Computed values

## Heusler InPd2Zr, (110) face, 4.6 Å slab
LDA results
work function: 4.23 eV

## Fr2WOCl5 in I4mm, S substituting for O, 1 in 4
PBEsol results
substitution energy: 2.53 eV

## rhombohedral CdS in R3m, neutral cadmium-site vacancy (VCd) (site 2 of 3), simulation box of 24 atoms
r2SCAN results
mean outward shift of the defect site's first shell of neighbours: 0.011 Å
largest shift of a host atom: 0.113 Å

## orthorhombic AlAu3Ga2 in Pmmn
N12 results
remark: doubtful: it includes the strain energy of another functional's geometry
formation energy: -0.25 eV per atom

## monoclinic AlMg3Zn8 in Cm, neutral aluminum-on-zinc antisite defect (AlZn) (site 2 of 4), 36-atom cell, chemical potentials of the pure elements
r2SCAN results
formation energy: 0.29 eV

## trigonal HfS6Zr2 in P-31m
r2SCAN+D3(BJ) results
volume: 22.5 Å³ per atom

## cubic MgPdPtZr in F-43m, neutral palladium-on-platinum antisite defect (PdPt), simulation box of 32 atoms
r2SCAN results
mean outward shift of the defect site's first shell of neighbours: 0.009 Å
largest shift of a host atom: 0.020 Å

## trigonal RuZn2Zr3 in P-3m1, substitutional mercury on the zinc site (HgZn), substituted fraction x = 1/12
r2SCAN+rVV10 results
substitution energy: 0.48 eV

## orthorhombic La2Mg in Cmcm, (001) face, 5.7 Å slab
r2SCAN+SOC results
remark: doubtful: the cells may differ in a second way, such as a distortion that only some of them made, so their differences needn't come from the stated change
density of states within about 0.2 eV of the Fermi level: 1.270 states/eV per atom

## triclinic Ag2Au10La in P-1, neutral silver-site vacancy (VAg) (site 2 of 2), 26-atom cell, chemical potentials of the pure elements
PBEsol results
formation energy: 0.65 eV

## V-phase AlSc2Si2
SCAN+rVV10 results
volume: 17.2 Å³ per atom

## cubic BaCaO6ScTa in F-43m
LDA (VWN) results
remark: doubtful: it includes the strain energy of another functional's geometry
energy of mixing from Ba2ScTaO6 and Ca2ScTaO6 in the Fm-3m structure: 9.895 meV/atom

## orthorhombic Al2AsP in Pmn2_1, (100) face, 7.9 Å slab
LDA results
ionization potential: 5.84 eV

## orthorhombic AlO4V in Cmcm
MACE-MPA-0 (machine-learned potential) results
shear modulus (Hill average): 62.01 GPa
Young's modulus (Hill average): 155.4 GPa
highest zone-centre vibration of the computed cell: 928.4 cm⁻¹
Poisson's ratio (Hill average): 0.253
longitudinal speed of sound in a polycrystal: 7.380 km/s
transverse speed of sound in a polycrystal: 4.243 km/s

## Pt2Al in Pnma
HSE06 results
remark: doubtful: it includes the strain energy of another functional's geometry
formation energy: -1.04 eV per atom
experiment: Pt2Al (Pmma): formation enthalpy -264 kJ/mol (quoted from the de Boer 1988 and Pretorius 1991 compilations)

## tetragonal AuCu3In8 in P422
HSE06 results
formation energy: -0.09 eV per atom

## BaMg5Au2 in Immm, (010) surface, 12.4 Å film
r2SCAN results
mean distance to the nearest neighbour: 2.822 Å
distance between the film's outermost nuclei: 11.01 Å
shortest distance between two atoms: 2.686 Å

## hexagonal ScSe in P-6m2, substitutional iodine on the selenium site (ISe), substituted fraction x = 1/18
HSE06 results
density of states within about 0.4 eV of the Fermi level: 0.827 states/eV per atom

## tetragonal MoNb2Zn in P4/mmm, (110) face, 9.2 Å slab
r2SCAN results
mean distance to the nearest neighbour: 2.685 Å
distance between the film's outermost nuclei: 7.259 Å
shortest distance between two atoms: 2.641 Å

## Nb14MoIn in P4/mmm, neutral Nb vacancy (site 5 of 5), 32-atom cell, from the pure elements
MACE-MPA-0 (machine-learned potential) results
formation energy: 2.74 eV

## monoclinic Mo8NbW2 in C2/m, (100) face, 16.8 Å slab
SOGGA results
theoretical band gap: 0.00 eV

## orthorhombic Ag2AsSe3 in Imm2, (010) face, 12.0 Å slab
r2SCAN results
remark: doubtful
work function: 5.40 eV

## BaTiH4 in R-3m, neutral H vacancy (9-fold site), 42-atom cell, from the pure elements
SevenNet-0 (machine-learned potential) results
remark: doubtful: the cells may differ in a second way, such as a distortion that only some of them made, so their differences needn't come from the stated change
formation energy: -0.46 eV

## orthorhombic Al2AsIn2P3 in Fmm2, neutral arsenic-on-indium antisite defect (AsIn), simulation box of 32 atoms
r2SCAN results
mean outward shift of the defect site's first shell of neighbours: -0.001 Å
largest shift of a host atom: 0.054 Å

## tetragonal Ag3AuBa2Sn4 in P-4m2
r2SCAN results
density of states within about 0.4 eV of the Fermi level: 0.459 states/eV per atom

## H2INa3, slab cut parallel to the (100) plane, roughly 9 angstroms thick, using the ordered phase's crystallographic axes
HSE06 results
theoretical smallest direct gap: 4.429 eV

## TaRh2 in Cmmm
optB88-vdW results
formation energy: -0.59 eV per atom

## monoclinic Nb3Ti3Zr in P2_1/m, (010) face, 11.8 Å slab
PBEsol results
surface energy: 2.03 J/m²

## monoclinic Ga4Ir2Sr3 in C2/m, (010) face, 8.9 Å slab
vdW-DF results
density of states within about 0.2 eV of the Fermi level: 0.632 states/eV per atom

## FeCo2Ni in R3m, Ga substituting for Ni, 25% Ga
LDA results
density of states within about 0.4 eV of the Fermi level: 1.300 states/eV per atom
spin polarisation near the Fermi level: -24.41 %
net spin moment of the cell: 21.37 μB
largest spin moment on one atom: 1.936 μB

## ScHfZn2 in P4/mmm, (110) surface, 9.2 Å film
SevenNet-l3i5 (machine-learned potential) results
surface energy: 1.01 J/m²

## triclinic CoPt in P-1
HISS results
density of states within about 0.4 eV of the Fermi level: 0.263 states/eV per atom
spin polarisation near the Fermi level: -13.10 %
largest spin moment on one atom: 2.337 μB
experiment: CoPt (CuAuI type, P4/mmm): ordered moment 1.6 μB (for Co, atomically ordered)